Crystal	Symmetry	Case	Functional	Result	experiment
OsBe	Pm3̄m	-	GGA-PBE	energy of formation 0.0 eV/atom	-
KLaIrO₅	P1̄	-	a learned potential, which relaxed it where DFT didn't	volume, as a learned potential alone relaxes it 14.84 Å³ per atom; formation energy, as a learned potential alone relaxes it -1.832 eV per atom; energy above rivals, as a learned potential alone relaxes it 96 meV per atom	-
Li6Ga2Pb	P-3m1	no spin	r²SCAN	bulk modulus 35 GPa	-
YbMgNiH4	P213	-	r²SCAN	energy of formation -0.5 eV/atom	-
Ca₂ZnF₆	Ccce	-	r²SCAN	volume 13 Å³/atom	-
BaSiH₆	C2/c	-	GGA-PBE	energy of formation -0.2 eV/atom	-
defect chalcopyrite HgGa₂Te₄	-	-	HSE06+D3	volume 30 Å³/atom	-
KTi₂F₇	Fmmm	-	r2SCAN+U	density 3.77 g/cm³	-
Hf₂HgSe	P6₃/mmc	-	r²SCAN	volume 21 Å³/atom	-
NO₂	P1	non-spin-polarized	r2SCAN+rVV10	volume 13 Å³/atom	NO2 (P21/c): volume = 13.54 Å³/atom (228 K, diffraction)
BeAlThN₃	Cmcm	-	GGA-PBE	energy of formation -1.2 eV/atom	-
GdZnSi	I4₁md	-	r²SCAN	shear modulus 67 GPa; Young's modulus 162 GPa	-
NbRhPb	F-43m	-	HSE	calculated band gap 1.4 eV	-
Na2GeB3	R-3m	temperature: 300, doping: 20	r²SCAN	complexity factor with 10²⁰ electrons per cm³ at 300 K 3.6; ratio of the best axis's peak power factor with electrons at 300 K to the worst axis's at that doping 1.9; complexity factor with 10²⁰ holes per cm³ at 300 K 6.7; ratio of the best axis's peak power factor with holes at 300 K to the worst axis's at that doping 1.0	-
NdZn	Cmcm	-	r²SCAN	density 6.94 g/cm³; states at Fermi level 0.806 per eV per atom	-
Na₃Au₅Ga₇	C2	non-spin-polarized	r²SCAN	energy of formation -0.3 eV/atom	-
SnGeSe2	Pmn21	-	r2SCAN+rVV10	energy of formation -0.3 eV/atom	-
CdTe₂	P4̄2₁m	-	r2SCAN+rVV10	net moment 0.0 μB/atom	-
Rb2FeCl5	P4/mmm	-	r2SCAN+U	net moment 0.0 μB/atom	-
Mn₂RuPt	I4/mmm	-	GGA-PBE	density 12.41 g/cm³; cohesive energy 5.26 eV/atom; states at Fermi level 0.52 per eV per atom	-
TlPb2Br5	I4/mcm	-	r2SCAN+rVV10	volume 31 Å³/atom	-
Bi₂HgF₈	R3̄m	-	r²SCAN	net moment 0.0 μB/atom	-
Pd₂RhSe₆	P3̄1m	-	r²SCAN	density 7.17 g/cm³; energy above competing phases 14 meV/atom; cohesive energy 3.58 eV/atom; states at Fermi level 0.23 per eV per atom	-
molybdenite (MoS₂)	P6₃/mmc	-	r2SCAN+D4	density 4.88 g/cm³; energy above competing phases -256 meV/atom	density = 5.024 g/cm³